Computed values

MnP-type nickel monosilicide, (0 0 1) facet, 11.0 Å film by PBEsol → surface energy per unit area 2.14 J/m²
trigonal C1 Hf1 Mo1 (#156), (11-20) facet, 6.3 Å film by PBE → electron work function 3.36 eV
TlBi (F-43m), (110) surface, 9.7 Å film by r2SCAN+SOC (remark: doubtful: the cells may differ in a second way, such as a distortion that only some of them made, so their differences needn't come from the stated change) → electronic density of states near the Fermi level (within about 0.2 eV) 0.142 states/eV per atom
LaYSb2 (R-3m), (11-20) surface, 9.0 Å film by MACE-MPA-0 (machine-learned potential) → surface energy per unit area 0.94 J/m²
3R-tungsten disulfide, nanosheet, 2 layers by r2SCAN+D3(BJ)-ATM → energy of cleavage 0.33 J/m²
trigonal Ag1 In3 Ni1 (#156) by PBEsol (remark: doubtful: it includes the strain energy of another functional's geometry) → ΔE_f -0.07 eV atom⁻¹
epsilon-gallium selenide, nanosheet, 1 layer by r2SCAN+D3(BJ) → conduction band minimum below the vacuum level 3.61 eV [experiment: GaSe (phase not stated): electron affinity = 3.35 eV]
Si5C (Imm2), neutral C interstitial, 30-atom cell by PBEsol → maximum host-atom displacement 0.680 angstrom
trigonal ordered ZnS₀.₅Te₀.₅ (#156), (11-20) facet, 4.0 Å film by HSE06 → VBM depth below vacuum 6.47 eV
monoclinic ordered Cd₀.₃₇₅Mg₀.₆₂₅S₀.₆₂₅Se₀.₃₇₅ (#8) by PBE → calculated band gap E_g 1.84 eV
4H-germanium by PBE → average volume per atom 24.0 Å³/atom [experiment: Ge (Fd-3m): volume = 22.63 Å³/atom (298 K, diffraction)]
orthorhombic Al1 Co1 Pt1 Ti1 (#47) by PBEsol → electronic density of states near the Fermi level (within about 0.4 eV) 0.831 states/eV per atom, spin polarization near the Fermi level 19.02 %, largest local magnetic moment (spin contribution) 0.834 μ_B
RuNbO4 (Cmmm) by MACE-MPA-0 (machine-learned potential) → B_0 203 GPa
monoclinic N2 O1 Si1 Ti1 (#9) by PBEsol → B_0 108 GPa
orthorhombic ordered Hf₀.₅Zr₀.₅O₂ (#59), (0 1 0) facet, 7.1 Å film by PBE (remark: doubtful: it includes the strain energy of another functional's geometry) → surface energy per unit area 1.02 J/m²
CdIn (P4/nmm), (110) surface, 4.5 Å film by PW91 → electron work function 3.86 eV